First-principles data

- monoclinic Mn<sub>2</sub>Li<sub>6</sub>O<sub>5</sub>F<sub>3</sub> (C2/m, #12): r2SCAN+U cell volume per atom 8.4 Å^3/atom
- trigonal AlNiGe<sub>2</sub> (P-3m1, #164): DFT (r2SCAN) cell volume per atom 17.3 Å^3/atom
- VSbO4 (I41md): r2SCAN+U cell volume per atom 11.0 Å^3/atom
- monoclinic PNO<sub>5</sub> (Cc, #9): r2SCAN+rVV10 cell volume per atom 13.2 Å^3/atom
- trigonal Zn<sub>2</sub>ScGe<sub>3</sub> (P3m1, #156): DFT (r2SCAN) cell volume per atom 19.1 Å^3/atom
- SrMn2As2 (P-3m1): DFT (r2SCAN) cell volume per atom 23.2 Å^3/atom
- cubic bismuth trioxide (Bi<sub>2</sub>O<sub>3</sub>) (I2<sub>1</sub>3, #199): DFT (r2SCAN) cell volume per atom 18.1 Å^3/atom [measured: Bi2O3 (P-421c): volume 16.88 Å³/atom (diffraction)]
- orthorhombic GaTh<sub>2</sub>Si<sub>3</sub> (Imm2, #44): DFT (r2SCAN) cell volume per atom 21.0 Å^3/atom
- cubic nickel monoxide: DFT (r2SCAN) cell volume per atom 9.0 Å^3/atom [measured: volume 9.08 Å³/atom (diffraction)]
- monoclinic WIr<sub>2</sub>Te<sub>6</sub> (P2<sub>1</sub>/m, #11): r2SCAN+rVV10 cell volume per atom 25.2 Å^3/atom
- ScGa3O3 (C2/m): DFT (r2SCAN) cell volume per atom 14.2 Å^3/atom
- orthorhombic Zr<sub>2</sub>SiN<sub>4</sub> (Fddd, #70): DFT (r2SCAN) cell volume per atom 11.9 Å^3/atom
- monoclinic In<sub>2</sub>SiSe<sub>5</sub> (P2<sub>1</sub>/c, #14): r2SCAN+rVV10 cell volume per atom 28.0 Å^3/atom
- tetragonal ZrMgCu<sub>2</sub>S<sub>4</sub> (I-4, #82): DFT (r2SCAN) cell volume per atom 20.6 Å^3/atom
- monoclinic GaAg<sub>3</sub>SiO<sub>5</sub> (P2/c, #13): DFT (r2SCAN) cell volume per atom 13.3 Å^3/atom
- orthorhombic Cu<sub>3</sub>BiO<sub>4</sub> (Ibam, #72): r2SCAN+rVV10 cell volume per atom 13.4 Å^3/atom
- hexagonal Hf<sub>3</sub>LaAs<sub>4</sub> (P6<sub>3</sub>/mmc, #194): r2SCAN+rVV10 cell volume per atom 21.7 Å^3/atom
- orthorhombic ordered Cr<sub>2</sub>Se<sub>0.5</sub>S<sub>2.5</sub> (Iba2, #45): r2SCAN+rVV10 cell volume per atom 17.9 Å^3/atom
- tetragonal PdMn<sub>2</sub>Cr (I4/mmm, #139): DFT (r2SCAN) cell volume per atom 14.7 Å^3/atom
- monoclinic CoSiTe<sub>4</sub> (P2<sub>1</sub>, #4): r2SCAN+rVV10 cell volume per atom 25.7 Å^3/atom
- orthorhombic Ni<sub>3</sub>WP<sub>5</sub> (Pmn2<sub>1</sub>, #31): r2SCAN+rVV10 cell volume per atom 13.6 Å^3/atom
- trigonal Fe<sub>6</sub>Mn<sub>2</sub>ReScGe<sub>2</sub> (P3m1, #156): rVV10 cell volume per atom 13.1 Å^3/atom
- orthorhombic Ag<sub>3</sub>Sc<sub>2</sub>Ge<sub>3</sub> (Amm2, #38): DFT (r2SCAN) cell volume per atom 18.2 Å^3/atom
- hexagonal Nb<sub>4</sub>P<sub>3</sub>N (P6<sub>3</sub>/mmc, #194): r2SCAN+rVV10 cell volume per atom 14.7 Å^3/atom